Simulation summary

With GGA-PBE, we obtain for MgSnSi2O7 [C2] an energy of formation of -2.45 eV per atom. Calculations on cubic InBSH$_4$ [F$\bar{4}$3m, no. 216] with GGA-PBE yield an energy of formation of 0.20 eV per atom. Calculations on tetragonal YTaCu$_2$Si$_4$ [P4mm, no. 99] with LDA (remark: doubtful: it includes the strain energy of another functional's geometry) yield an energy of formation of -0.44 eV per atom. With GGA-PBEsol, we obtain for Fe7IrMnNi5 [P4mm] (remark: doubtful) an energy of formation of -0.02 eV per atom. Calculations on tetragonal Tl$_2$InSbS$_4$ [P$\bar{4}$2m, no. 111] with PW91 (remark: doubtful: it includes the strain energy of another functional's geometry) yield an energy of formation of -0.24 eV per atom. Calculations on InGaNSb [R3m] with MACE-MPA-0 (machine-learned potential) yield an energy of formation of 0.09 eV per atom. Calculations on Hf3ZrO8 [P-4m2] with WC (remark: doubtful: it includes the strain energy of another functional's geometry) yield an energy of formation of -3.58 eV per atom. With MACE-MPA-0 (machine-learned potential), we obtain for Pd2Ni2SiGe3 [Pm] an energy of formation of -0.40 eV per atom. With r2SCAN+rVV10, we obtain for rhombohedral rhenium ditelluride (ReTe$_2$) [R3m, no. 160] (remark: doubtful: it includes the strain energy of another functional's geometry) an energy of formation of 0.17 eV per atom. In experiments on Sc2O3 (Ia-3), the formation enthalpy is -1908 kJ/mol (298 K, Kubaschewski thermochemical tables). With GGA-PBEsol, we obtain for Sc2O3 [R-3c] an energy of formation of -3.61 eV per atom. Calculations on rhombohedral LaInOTe [R3m, no. 160] with GGA-PBEsol yield an energy of formation of -1.73 eV per atom. With GGA-PBEsol, we obtain for orthorhombic LaYPt$_4$Si$_4$ [Cmmm, no. 65] an energy of formation of -1.08 eV per atom. With GGA-PBE, we obtain for cubic titanium orthosilicate (TiSiO$_4$) [F$\bar{4}$3m, no. 216] (remark: doubtful: it includes the strain energy of another functional's geometry) an energy of formation of -2.89 eV per atom. With PBE+U, we obtain for monoclinic Rb$_4$BaV$_5$O$_{15}$ [C2/m, no. 12] an energy of formation of -2.27 eV per atom. Calculations on BaMnSn2 [I4/mmm] with GGA-PBE (remark: doubtful: it includes the strain energy of another functional's geometry) yield an energy of formation of -0.18 eV per atom. Calculations on orthorhombic In$_3$GaNAs$_3$ [Pmm2, no. 25] with MACE-MPA-0 (machine-learned potential) yield an energy of formation of -0.07 eV per atom.